Task: estimate the PBEsol+U result for Ba2UNiO6 [Fm-3m].
Answer: arithmetic mean of the Voigt and Reuss shear moduli 56.01 GPa, aggregate Young's modulus Y (VRH) 146.8 GPa, C11 200.1 GPa, C12 93.20 GPa, C44 57.80 GPa and largest atomic spin magnetic moment 1.435 Bohr magnetons

Q: What does HISS give for the (110) surface of HfPd4Zn5 [P4/mmm] (4.4 Å film)?
A: The near-Fermi-level density of states (DOS, window half-width ≈ 0.2 eV) is 0.423 states/eV per atom.

Q: What does r²SCAN give for vanadium incorporated on the Ta sublattice in TiTaCo5Pt [Pmm2] (site fraction 1/4)?
A: The a is 3.595 Å, the unit-cell edge length b is 3.642 Å, the unit-cell parameter c is 7.283 Å, the average of the 12 shortest interatomic distances from the doping site is 2.528 Å and the lattice volume change on a per-atom basis is -1.129 %.

Q: What does r²SCAN give for a (100) slab of SrGaP [Pnma] (10.8-Å-thick slab)?
A: The nearest-neighbor distance averaged over all atoms is 2.543 Å, the geometric slab thickness excluding atomic radii is 9.531 Å and the closest atom–atom distance is 2.256 Å.

Task: estimate the LDA result for HgZn4STe4 [Imm2] (remark: doubtful: it includes the strain energy of another functional's geometry).
Answer: ΔEf -0.29 eV atom⁻¹

Q: What does HSE06 give for BaTiO3 [C2/c]?
A: The computed bandgap energy is 5.90 eV.
Experimentally, BaTiO3 (P4mm) has a band gap of 3.3 eV (n-type).

Q: What does r²SCAN+D3(BJ)-ATM give for the (101) surface of HfO2 [P42/nmc] (14.6 Å film)?
A: The computed smallest direct gap is 4.931 eV.
When bulk HfO2 (monoclinic, P21/c) is measured, the smallest direct gap is 5.61 eV (powder, 300 K, diffuse reflectance).

Task: estimate the HSE06 result for Y3GaSe4S2 [P1].
Answer: atomic volume 24.9 Å³ per atom

Task: estimate the N12 result for a neutral Cu vacancy (site 1 of 3) in AgCu5 [P4/mmm] (periodic cell with 54 atoms).
Answer: near-Fermi-level density of states (DOS, window half-width ≈ 0.4 eV) 0.281 states/eV per atom

Q: What does SevenNet-l3i5 (machine-learned potential) give for Hf2WGa2 [P4/mbm]?
A: The arithmetic mean of the Voigt and Reuss shear moduli is 48.37 GPa, the aggregate Young's modulus Y (VRH) is 132.1 GPa, the C11 is 235.9 GPa, the C12 is 138.3 GPa, the C13 is 139.3 GPa and the C33 is 182.6 GPa.

Q: What does HSE06 give for a (001) slab of Pd2Ni [C2/m] (11.6-Å-thick slab)?
A: The workfunction is 4.53 eV.

Q: What does HSE06 give for a (101) slab of SrGaAlSe4 [P4/nbm] (4.8-Å-thick slab)?
A: The electron affinity (EA) is 2.96 eV.

Q: What does r²SCAN give for GaAl4N5 [I4/m]?
A: The atomic volume is 8.5 Å³ per atom.

Q: What does HSE06 give for a (001) surface slab of KNaZnSe2 (thickness ≈ 8 Å, indices referred to the ordered cell, O substituted for the outermost Se)?
A: The electron affinity (EA) is 1.72 eV.

Q: What does HSE06 give for the (11-20) surface of Ba4Rh2AuZn [P-6m2] (4.5 Å film)?
A: The near-Fermi-level density of states (DOS, window half-width ≈ 0.2 eV) is 0.812 states/eV per atom.

Task: estimate the r²SCAN result for Fe incorporated on the Mn sublattice in Mn2CoNi9 [P4/mmm] (site fraction 1/8).
Answer: a 3.521 Å, unit-cell parameter c 10.62 Å, average of the 12 shortest interatomic distances from the doping site 2.487 Å and lattice volume change on a per-atom basis -0.164 %

Q: What does rVV10 give for neutral interstitial Be in Be2H4BNO3F2 [R3] (52-site supercell, all Δμ = 0 relative to the elemental phases) (remark: doubtful: the cells may differ in a second way, such as a distortion that only some of them made, so their differences needn't come from the stated change)?
A: The E_f is -0.71 eV.

Q: What does r²SCAN give for Co2B [I4/mcm]?
A: The a is 4.920 Å, the unit-cell parameter c is 4.261 Å, the density is 8.286 g/cm³, the nearest-neighbor distance averaged over all atoms is 2.116 Å and the average distance between B and its 10 nearest neighbours is 2.119 Å.
Experiment gives it a = 5.006, c = 4.212 Å (tetragonal) and a density of 8.05 g/cm³ (tetragonal).

Task: estimate the HSE06 result for Sc6O4N [C2].
Answer: atomic volume 12.1 Å³ per atom

Task: estimate the AM05 result for a neutral Ru-on-Zn antisite in RuCu3Zn4 [P4/mmm] (32-atom cell, from the pure elements) (remark: doubtful: it includes the strain energy of another functional's geometry).
Answer: E_f 1.07 eV

Q: What does r²SCAN give for a (111) slab of Rb2PdI6 [Fm-3m] (19.1-Å-thick slab)?
A: The nearest-neighbor distance averaged over all atoms is 2.975 Å, the geometric slab thickness excluding atomic radii is 16.20 Å and the closest atom–atom distance is 2.704 Å.

Q: What does LDA give for a neutral P vacancy (site 2 of 2) in Al3N2P [Cm] (36-atom cell, from the pure elements) (remark: doubtful: it includes the strain energy of another functional's geometry)?
A: The E_f is 1.90 eV.

Task: estimate the HSE06 result for YInSe2 [R3m].
Answer: ΔEf -1.46 eV atom⁻¹

Q: What does r²SCAN+rVV10 give for Nb incorporated on the Ga sublattice in FeCo2Ga [Fm-3m] (site fraction 1/8)?
A: The near-Fermi-level density of states (DOS, window half-width ≈ 0.4 eV) is 0.344 states/eV per atom, the spin polarisation in the vicinity of the Fermi level is 6.98 %, the cell spin magnetic moment is 42.1 Bohr magnetons and the largest atomic spin magnetic moment is 3.022 Bohr magnetons.

Task: estimate the HSE06+D3 result for a nanosheet of Hf3Ti2Se10 [C2/m] (2L).
Answer: computed bandgap energy 0.66 eV

Q: What does HSE06 give for a (001) film of LaCoGe2 (about 8 Å thick, with Cu for the outermost Co)?
A: The near-Fermi-level density of states (DOS, window half-width ≈ 0.2 eV) is 0.313 states/eV per atom.

Task: estimate the r²SCAN result for a (100) slab of Mg2HgZn2Se5 [I-4m2] (8.3-Å-thick slab).
Answer: E_surf 0.40 J/m²

Task: estimate the PBEsol result for Hf3ZrTi4Mn4Ru4 [P-43m].
Answer: ΔEf -0.44 eV atom⁻¹

Q: What does r²SCAN+rVV10 give for a (100) slab of LaCoGeN [P4/nmm] (3.8-Å-thick slab)?
A: The E_surf is 1.47 J/m².

Task: estimate the vdW-DF-cx result for Se incorporated on the S sublattice (next to 2 Ag and 2 As) in Ag2AsS3 [Cm] (site fraction 1/15).
Answer: near-Fermi-level density of states (DOS, window half-width ≈ 0.4 eV) 0.360 states/eV per atom

Q: What does GAM give for a neutral O vacancy in NbOCl2Br [C2] (30-atom cell)?
A: The cell spin magnetic moment is 2 Bohr magnetons and the largest atomic spin magnetic moment is 0.717 Bohr magnetons.

Q: What does PBEsol give for a (11-20) slab of Cs2K2HgSb2 [R-3m] (9.1-Å-thick slab)?
A: The electron affinity (EA) is 2.34 eV.